{"compound": "PbMnTeO6", "space_group": "P312", "method": "DFT-r2SCAN", "remark": "not the ground state", "lattice constant a [Å]": 5.098, "lattice parameter c [Å]": 5.436, "crystal density [g/cm3]": 6.592, "average nearest-neighbor distance [Å]": 1.980, "experiment": "a = 5.101 Å (powder X-ray diffraction); PbMnTeO6 (kuranakhite, orthorhombic): density 6.72 g/cm³"}
{"compound": "15R-SiC", "space_group": "R3m", "system": "-0.8% uniaxial strain along [1-100]", "method": "DFT-r2SCAN", "lattice constant a [Å]": 3.060, "lattice parameter c [Å]": 37.78, "crystal density [g/cm3]": 3.244, "average nearest-neighbor distance [Å]": 1.876, "shortest C–X distance (X in the first shell) [Å]": 1.875, "longest C–neighbour distance in the first coordination sphere [Å]": 1.893, "experiment": "unstrained SiC (15R, R3m): a = 3.073 Å, density 3.21 g/cm³"}
{"compound": "AlGa5As4Sb2", "space_group": "P3m1", "system": "-1.2% (0001) biaxial strain", "method": "DFT-r2SCAN", "lattice constant a [Å]": 4.058, "lattice parameter c [Å]": 20.44, "crystal density [g/cm3]": 5.233, "average nearest-neighbor distance [Å]": 2.481, "shortest Al–X distance (X in the first shell) [Å]": 2.471, "longest Al–neighbour distance in the first coordination sphere [Å]": 2.672}
{"compound": "D019 Ti3Sn", "space_group": "P63/mmc", "system": "-0.75% uniaxial strain along [0001]", "method": "DFT-r2SCAN", "lattice constant a [Å]": 5.902, "lattice parameter c [Å]": 4.717, "crystal density [g/cm3]": 6.122, "average nearest-neighbor distance [Å]": 2.903, "shortest Ti–X distance (X in the first shell) [Å]": 2.896, "longest Ti–neighbour distance in the first coordination sphere [Å]": 2.990, "experiment": "unstrained Ti3Sn (Ni3Sn type, P63/mmc): a = 5.9 Å; unstrained Ti3Sn (P63/mmc): density 6 g/cm³"}
{"compound": "Ga4Zn2ZrHf", "space_group": "I4/mmm", "system": "+0.5% (110) biaxial strain", "method": "DFT-r2SCAN", "lattice constant a [Å]": 5.736, "lattice parameter c [Å]": 7.992, "crystal density [g/cm3]": 8.580, "average nearest-neighbor distance [Å]": 2.841, "shortest Hf–X distance (X in the first shell) [Å]": 2.841, "longest Hf–neighbour distance in the first coordination sphere [Å]": 2.868}
{"compound": "C6H3Cl3", "space_group": "C2/c", "system": "at 1 GPa", "method": "HSE06+D3", "lattice constant a [Å]": 9.333, "b lattice parameter [Å]": 11.03, "lattice parameter c [Å]": 6.952, "crystal density [g/cm3]": 1.818, "average nearest-neighbor distance [Å]": 1.313, "shortest H–X distance (X in the first shell) [Å]": 1.081}
{"compound": "Al6Te2Se3S", "space_group": "P3m1", "method": "HSE06+D3", "lattice constant a [Å]": 3.817, "lattice parameter c [Å]": 25.42, "crystal density [g/cm3]": 3.552, "average nearest-neighbor distance [Å]": 2.491, "shortest Te–X distance (X in the first shell) [Å]": 2.601, "longest Te–neighbour distance in the first coordination sphere [Å]": 2.601}
{"compound": "PdNiAu6", "space_group": "I4/mmm", "system": "-2% biaxial strain in the (001) plane", "method": "DFT-r2SCAN", "lattice constant a [Å]": 4.018, "lattice parameter c [Å]": 16.16, "crystal density [g/cm3]": 17.14, "average nearest-neighbor distance [Å]": 2.776, "shortest Au–X distance (X in the first shell) [Å]": 2.754, "longest Au–neighbour distance in the first coordination sphere [Å]": 2.957}
{"compound": "KMnF3", "space_group": "I4/mcm", "system": "+1.5% uniaxial strain along [001]", "method": "DFT-PBEsol", "remark": "not the ground state", "lattice constant a [Å]": 5.836, "lattice parameter c [Å]": 8.543, "crystal density [g/cm3]": 3.448, "average nearest-neighbor distance [Å]": 2.231, "shortest F–X distance (X in the first shell) [Å]": 2.091, "longest F–neighbour distance in the first coordination sphere [Å]": 2.136, "experiment": "unstrained KMnF3 (I4/mcm): a = 5.899, c = 8.38 Å (140 K, high-resolution time-of-flight neutron powder diffraction); unstrained KMnF3 (perovskite, Pm-3m): density 3.42 g/cm³"}
{"compound": "NiMn2PdPt2Fe2", "space_group": "C2/m", "method": "DFT-r2SCAN", "lattice constant a [Å]": 7.916, "b lattice parameter [Å]": 7.108, "lattice parameter c [Å]": 5.594, "crystal density [g/cm3]": 11.57, "average nearest-neighbor distance [Å]": 2.660, "lattice parameter β (conventional cell) [degrees]": 134.9}
{"compound": "Zr2Hf2N3", "space_group": "R3m", "system": "-0.8% uniaxial strain parallel to [0001]", "method": "DFT-r2SCAN", "lattice constant a [Å]": 3.213, "lattice parameter c [Å]": 31.58, "crystal density [g/cm3]": 10.26, "average nearest-neighbor distance [Å]": 2.256, "shortest N–X distance (X in the first shell) [Å]": 2.216, "longest N–neighbour distance in the first coordination sphere [Å]": 2.299}
{"compound": "HfZr5C6", "space_group": "C2/m", "system": "+0.75% biaxial strain in the (100) plane", "method": "DFT-r2SCAN", "lattice constant a [Å]": 17.22, "b lattice parameter [Å]": 3.349, "lattice parameter c [Å]": 5.799, "crystal density [g/cm3]": 7.453, "average nearest-neighbor distance [Å]": 2.352, "shortest C–X distance (X in the first shell) [Å]": 2.342}
{"compound": "ordered Ta0.6Nb0.4C", "space_group": "Immm", "method": "DFT-r2SCAN", "lattice constant a [Å]": 3.158, "b lattice parameter [Å]": 4.475, "lattice parameter c [Å]": 15.80, "crystal density [g/cm3]": 11.73, "average nearest-neighbor distance [Å]": 2.229, "shortest Nb–X distance (X in the first shell) [Å]": 2.234}
{"compound": "C32H16O6", "space_group": "P21/c", "system": "at 3 GPa", "method": "r2SCAN+D3(BJ)", "lattice constant a [Å]": 7.078, "b lattice parameter [Å]": 6.734, "lattice parameter c [Å]": 20.19, "crystal density [g/cm3]": 1.761, "average nearest-neighbor distance [Å]": 1.177, "shortest C–X distance (X in the first shell) [Å]": 1.076}
{"compound": "Ag4SiGeS6", "space_group": "Cm", "system": "under 6 GPa pressure", "method": "DFT-r2SCAN", "lattice constant a [Å]": 7.105, "b lattice parameter [Å]": 10.94, "lattice parameter c [Å]": 6.049, "crystal density [g/cm3]": 5.126, "average nearest-neighbor distance [Å]": 2.219, "shortest Ag–X distance (X in the first shell) [Å]": 2.408}
{"compound": "HgZn3Au4Zr8", "space_group": "Immm", "method": "DFT-PBEsol", "lattice constant a [Å]": 6.034, "b lattice parameter [Å]": 8.273, "lattice parameter c [Å]": 11.97, "crystal density [g/cm3]": 10.64, "average nearest-neighbor distance [Å]": 2.929}
{"compound": "InScO3", "space_group": "P2/m", "method": "DFT-HSE06", "lattice constant a [Å]": 5.208, "b lattice parameter [Å]": 3.487, "lattice parameter c [Å]": 11.00, "crystal density [g/cm3]": 3.456, "average nearest-neighbor distance [Å]": 1.959, "lattice parameter β (conventional cell) [degrees]": 90.25}
{"compound": "PdBaSiGe2", "space_group": "I4mm", "system": "+2.25% (001) biaxial strain", "method": "DFT-r2SCAN", "lattice constant a [Å]": 4.647, "lattice parameter c [Å]": 10.02, "crystal density [g/cm3]": 6.402, "average nearest-neighbor distance [Å]": 2.714, "shortest Ge–X distance (X in the first shell) [Å]": 2.581, "longest Ge–neighbour distance in the first coordination sphere [Å]": 2.705}
{"compound": "SiO2 (silica)", "space_group": "P6322", "method": "DFT-HSE06", "lattice constant a [Å]": 5.091, "lattice parameter c [Å]": 8.552, "crystal density [g/cm3]": 2.079, "average nearest-neighbor distance [Å]": 1.604, "shortest O–X distance (X in the first shell) [Å]": 1.601, "longest O–neighbour distance in the first coordination sphere [Å]": 1.608, "experiment": "a = 5.01 Å (β-tridymite (intermediate)); SiO2 (phase not stated): density 2.65 g/cm³ (crystalline)"}
{"compound": "Al3Mn", "space_group": "P42/mnm", "system": "+0.8% (001) biaxial strain", "method": "DFT-PBEsol", "lattice constant a [Å]": 6.248, "lattice parameter c [Å]": 6.542, "crystal density [g/cm3]": 3.534, "average nearest-neighbor distance [Å]": 2.415, "shortest Mn–X distance (X in the first shell) [Å]": 2.413, "longest Mn–neighbour distance in the first coordination sphere [Å]": 2.485, "experiment": "unstrained Al3Mn (phase not stated): density 3.896 g/cm³ (X-ray)"}
{"compound": "stibnite Sb2S3", "space_group": "Pnma", "method": "r2SCAN+D3(BJ)", "lattice constant a [Å]": 11.44, "b lattice parameter [Å]": 3.835, "lattice parameter c [Å]": 11.15, "crystal density [g/cm3]": 4.612, "average nearest-neighbor distance [Å]": 2.507, "shortest Sb–X distance (X in the first shell) [Å]": 2.468, "experiment": "a = 11.314, b = 3.837, c = 11.234 Å (293 K, diffraction, on the paper's own axes), density 4.6 g/cm³ (black, 298 K)"}
{"compound": "Al3Ni4W", "space_group": "I4/mmm", "system": "-1% uniaxial strain parallel to [001]", "method": "DFT-r2SCAN", "lattice constant a [Å]": 4.200, "lattice parameter c [Å]": 11.15, "crystal density [g/cm3]": 8.437, "average nearest-neighbor distance [Å]": 2.508, "shortest Al–X distance (X in the first shell) [Å]": 2.496, "longest Al–neighbour distance in the first coordination sphere [Å]": 2.970}
{"compound": "Sn3Br4I2", "space_group": "P-3m1", "method": "r2SCAN+rVV10", "lattice constant a [Å]": 4.385, "lattice parameter c [Å]": 19.56, "crystal density [g/cm3]": 4.738, "average nearest-neighbor distance [Å]": 3.040, "shortest Br–X distance (X in the first shell) [Å]": 2.995, "longest Br–neighbour distance in the first coordination sphere [Å]": 3.005}
{"compound": "Pd3In", "space_group": "Pm-3m", "system": "+1.6% uniaxial strain along [111]", "method": "DFT-r2SCAN", "lattice constant a [Å]": 4.015, "crystal density [g/cm3]": 11.14, "average nearest-neighbor distance [Å]": 2.819, "shortest In–X distance (X in the first shell) [Å]": 2.819, "longest In–neighbour distance in the first coordination sphere [Å]": 2.858, "avg. transverse strain εT [%]": -0.480}
{"compound": "ZnSnSSe", "space_group": "P3m1", "system": "+1% (0001) biaxial strain", "method": "r2SCAN+rVV10", "lattice constant a [Å]": 3.896, "lattice parameter c [Å]": 15.77, "crystal density [g/cm3]": 4.729, "average nearest-neighbor distance [Å]": 2.493, "shortest Se–X distance (X in the first shell) [Å]": 2.707, "longest Se–neighbour distance in the first coordination sphere [Å]": 2.709}
{"compound": "C8H14O4", "space_group": "P1", "system": "-1% (010) biaxial strain", "method": "rVV10", "lattice constant a [Å]": 5.529, "b lattice parameter [Å]": 6.202, "lattice parameter c [Å]": 6.439, "crystal density [g/cm3]": 1.388, "average nearest-neighbor distance [Å]": 1.104, "shortest C–X distance (X in the first shell) [Å]": 1.096}
{"compound": "Cu4AuAg", "space_group": "C2/m", "system": "-1.5% uniaxial strain parallel to [010]", "method": "DFT-r2SCAN", "lattice constant a [Å]": 11.58, "b lattice parameter [Å]": 3.622, "lattice parameter c [Å]": 7.729, "crystal density [g/cm3]": 11.45, "average nearest-neighbor distance [Å]": 2.584, "shortest Cu–X distance (X in the first shell) [Å]": 2.556}
{"compound": "GdOCl (gadolinium oxychloride)", "space_group": "P4/nmm", "method": "DFT-PBEsol", "lattice constant a [Å]": 3.903, "lattice parameter c [Å]": 6.642, "crystal density [g/cm3]": 6.851, "average nearest-neighbor distance [Å]": 2.517, "experiment": "a = 3.95, c = 6.672 Å (PbFCl type)"}
{"compound": "beta-PbO", "space_group": "Pbcm", "system": "+1.6% uniaxial strain along [001]", "method": "HSE06+D3", "lattice constant a [Å]": 6.029, "b lattice parameter [Å]": 5.600, "lattice parameter c [Å]": 4.778, "crystal density [g/cm3]": 9.192, "average nearest-neighbor distance [Å]": 2.216, "shortest Pb–X distance (X in the first shell) [Å]": 2.216, "experiment": "PbO (orthorhombic beta, Pbcm): a = 5.893, b = 5.49, c = 4.753 Å (powder, 295 K, Pbcm setting, neutron diffraction, on the paper's own axes); unstrained PbO (β, orthorhombic (massicot), Pbcm): density 9.6 g/cm³"}
{"compound": "ordered AlP0.5Sb0.5", "space_group": "Fdd2", "system": "I-4 atomic arrangement", "method": "DFT-HSE06", "lattice constant a [Å]": 8.231, "b lattice parameter [Å]": 8.232, "lattice parameter c [Å]": 11.55, "crystal density [g/cm3]": 3.510, "average nearest-neighbor distance [Å]": 2.456}
{"compound": "VTaCu6Te8", "space_group": "P-4m2", "system": "+1% (110) biaxial strain", "method": "DFT-HSE06", "lattice constant a [Å]": 8.494, "lattice parameter c [Å]": 6.048, "crystal density [g/cm3]": 6.218, "average nearest-neighbor distance [Å]": 2.580, "shortest Ta–X distance (X in the first shell) [Å]": 2.638, "longest Ta–neighbour distance in the first coordination sphere [Å]": 3.024}
{"compound": "BeLi2SiTe4", "space_group": "P1", "method": "DFT-PBEsol", "lattice constant a [Å]": 7.246, "b lattice parameter [Å]": 7.328, "lattice parameter c [Å]": 8.875, "crystal density [g/cm3]": 4.126, "average nearest-neighbor distance [Å]": 2.458, "shortest Be–X distance (X in the first shell) [Å]": 2.263}